crystal & space group & system & functional & result & observed \\
\hline
intermetallic Ba₃Zn₂Sn₄ & #12 & - & r2SCAN meta-GGA & unit cell dimension a 13.12 Å; lattice constant b 4.721 Å; lattice parameter c 9.605 Å; theoretical density 5.712 g/cm3; mean distance to the closest neighbouring atom 2.964 Å; conventional-cell β 95.92 degrees & - \\
chalcopyrite AgAlSe₂ & - & - & HSE06 hybrid DFT & unit cell dimension a 6.007 Å; lattice parameter c 10.97 Å; theoretical density 4.914 g/cm3; mean distance to the closest neighbouring atom 2.466 Å; smallest first-neighbour distance of silver 2.673 Å; maximum distance from Ag to its first-shell neighbors 2.673 Å & a = 5.968, c = 10.77 Å (chalcopyrite, 298 K), density = 5.07 g/cm³ (chalcopyrite, X-ray) \\
C₂₂H₁₄N₂O₂S & #15 & (100) biaxial strain, ε = -0.8% & r²SCAN+D3(BJ) & unit cell dimension a 19.14 Å; lattice constant b 10.82 Å; lattice parameter c 8.346 Å; theoretical density 1.478 g/cm3; mean distance to the closest neighbouring atom 1.175 Å; smallest first-neighbour distance of oxygen 1.434 Å & C22H14N2O2S (C2/c): a = 19.249, b = 11.102, c = 8.547 Å (single crystal, 293.1 K, single-crystal X-ray diffraction, on the paper's own axes) \\
intermetallic Au₂CuSn₄ & #12 & (010) biaxial strain, ε = +3% & r2SCAN meta-GGA & unit cell dimension a 13.16 Å; lattice constant b 4.034 Å; lattice parameter c 7.293 Å; theoretical density 9.602 g/cm3; mean distance to the closest neighbouring atom 2.731 Å; maximum distance from Cu to its first-shell neighbors 2.764 Å & - \\
C6H4ClNO2 & P1 & at 2 GPa & r²SCAN+D3(BJ) & unit cell dimension a 3.463 Å; lattice constant b 6.657 Å; lattice parameter c 6.779 Å; theoretical density 1.915 g/cm3; mean distance to the closest neighbouring atom 1.205 Å; smallest first-neighbour distance of hydrogen 1.065 Å & C6H4ClNO2 (P1): a = 3.678, b = 6.937, c = 7.037 Å (single crystal, 90 K, single-crystal X-ray diffraction, on the paper's own axes) \\
B19 VPt & - & under an applied pressure of 10 GPa & r2SCAN meta-GGA & unit cell dimension a 4.331 Å; lattice constant b 2.655 Å; lattice parameter c 4.718 Å; theoretical density 15.06 g/cm3; mean distance to the closest neighbouring atom 2.637 Å; smallest first-neighbour distance of vanadium 2.637 Å & VPt (Pmma): a = 4.42 Å (on the paper's own axes) \\
α-CsReO4 & I41/amd & - & DFT (PBEsol) & unit cell dimension a 5.894 Å; lattice parameter c 14.62 Å; theoretical density 5.011 g/cm3; smallest first-neighbour distance of cesium 3.074 Å; maximum distance from Cs to its first-shell neighbors 3.074 Å & CsReO4 (orthorhombic H0_4, Pnma): density = 4.99 g/cm³ \\
C₇H₅Br₂NO₂ & #2 & under an applied pressure of 3 GPa & r²SCAN+D3(BJ) & unit cell dimension a 3.966 Å; lattice constant b 8.447 Å; lattice parameter c 11.25 Å; theoretical density 2.770 g/cm3; mean distance to the closest neighbouring atom 1.235 Å; smallest first-neighbour distance of oxygen 0.979 Å & C7H5Br2NO2 (P-1): a = 4.259, b = 8.674, c = 12.083 Å (single crystal, 293 K, single-crystal X-ray diffraction, on the paper's own axes) \\